Computed values

1. Ga2SnLi2As (P3m1, No. 156): DFT (PBEsol) calculated band gap 0.00 eV
2. As2S3 (C2/m, No. 12): GW (G₀W₀@PBE) calculated band gap 1.29 eV; vs measured: As2S3 (amorphous): optical gap 2.22 eV
3. B3N2P (Cm, No. 8): DFT (PBEsol) calculated band gap 1.01 eV
4. VTi2CN2 (C2/m, No. 12): PW91 calculated band gap 0.00 eV
5. CuAu2 (P-3m1, No. 164), under biaxial strain of +0.75% in the (0001) plane: PBE+D3(BJ) calculated band gap 0.00 eV
6. Sn4HgS5 (I4/mmm, No. 139), lattice parameters set to PbSn4S5 values: DFT (PBEsol) calculated band gap 0.00 eV
7. Ca3ZnO4 (P-6m2): HSE06@PBE calculated band gap 3.57 eV
8. PbInPt (Imma, No. 74), lattice parameters set to PtCdPb values: SCAN calculated band gap 0.00 eV
9. ZnCdTe2 (Pmm2, No. 25), under biaxial strain of +0.5% in the (001) plane: PBE0@PBE calculated band gap 2.20 eV
10. ferroelectric NbLiO3: HSE06@PBE calculated band gap 5.52 eV; vs measured: band gap 4.0 eV (approximate)
11. CdSn2ZnO4 (Imm2), at 3 GPa: DFT-LDA calculated band gap 0.46 eV
12. Mg4SSeTe2 (P-42m, No. 111), under biaxial strain of -1% in the (001) plane: DFT (PBEsol) calculated band gap 1.62 eV
13. AuZn (Pm-3m), on the lattice of AuCd: DFT (PBE) calculated band gap 0.00 eV; vs measured: unstrained AuZn (CsCl type, Pm-3m): band gap 0 eV (a metal, no gap)
14. AlLaPAs (P3m1, No. 156): MS2 calculated band gap 0.51 eV
15. AlInO3 (R3c, No. 161): BLYP calculated band gap 2.38 eV
16. vacancy-ordered double perovskite SnCs2I6, -1% axial strain in the [111] direction: HSE06@PBE calculated band gap 0.94 eV
17. BeCd2SSe2 (I-4m2, No. 119): PBE0 calculated band gap 2.82 eV
18. monoclinic Ga2Se3, -1.5% equibiaxial strain in (100), other strain components zero: HSE06@PBE calculated band gap 1.81 eV; vs measured: unstrained Ga2Se3 (β, Cc): band gap 1.96 eV (300 K, indirect, electroabsorption)
19. Al5AgS8 (F-43m, No. 216): HSE06@PBE calculated band gap 2.39 eV
20. HfGeSi2O8 (Pm), -1.5% biaxial strain in the (010) plane: DFT (PBE) calculated band gap 1.96 eV
21. SnO (Pmn21), -2.4% biaxial strain in the (010) plane: HSE06@PBE calculated band gap 2.18 eV; vs measured: unstrained SnO (P4/nmm): band gap 0.7 eV (indirect, optical absorption)
22. InLiSe2 (Pna2_1, No. 33), under biaxial strain of -1% in the (010) plane: PBEsol+D3 calculated band gap 1.66 eV; vs measured: unstrained InLiSe2 (Pna21): band gap 2.8 eV (295 K, optical absorption)
23. Mo2SSeTe2 (P3m1): HSE06@PBE calculated band gap 0.76 eV
24. ZnPb3S2Se2 (Cm, No. 8): r2SCAN meta-GGA calculated band gap 1.21 eV